{"compound": "Mg2Pt", "space_group": "P6222, hexagonal", "method": "PBE", "remark": "doubtful: it includes the strain energy of another functional's geometry", "enthalpy of formation [eV per atom]": -0.66, "measured": "Mg2Pt (I4/mcm): formation enthalpy -195.6 kJ/mol (powder, 298 K, solution calorimetry in tin)"}
{"compound": "FePd2PtNi4", "space_group": "P4mm, tetragonal", "method": "MACE-MPA-0 (machine-learned potential)", "enthalpy of formation [eV per atom]": -0.05}
{"compound": "ordered ReS0.5Se1.5", "space_group": "P-6m2, hexagonal", "method": "PBE+D3(BJ)", "enthalpy of formation [eV per atom]": -0.18}
{"compound": "ordered Zr0.5Ti0.5As", "space_group": "P3m1, trigonal", "system": "P3m1 order with 23% unlike pairs", "method": "PBEsol", "enthalpy of formation [eV per atom]": -1.09}
{"compound": "PdNiTe4", "space_group": "P2/m", "method": "PBE+D3(BJ)", "enthalpy of formation [eV per atom]": -0.30}
{"compound": "Al2NAs", "space_group": "P3m1", "method": "r2SCAN+D3(BJ)", "enthalpy of formation [eV per atom]": -0.48}
{"compound": "ordered In0.5Ga0.5Sb", "space_group": "P3m1, trigonal", "method": "r2SCAN", "remark": "doubtful: it includes the strain energy of another functional's geometry", "enthalpy of formation [eV per atom]": -0.20}
{"compound": "Re3Mn3In2C2", "space_group": "P4mm", "method": "SevenNet-l3i5 (machine-learned potential)", "remark": "not the ground state", "enthalpy of formation [eV per atom]": 0.25}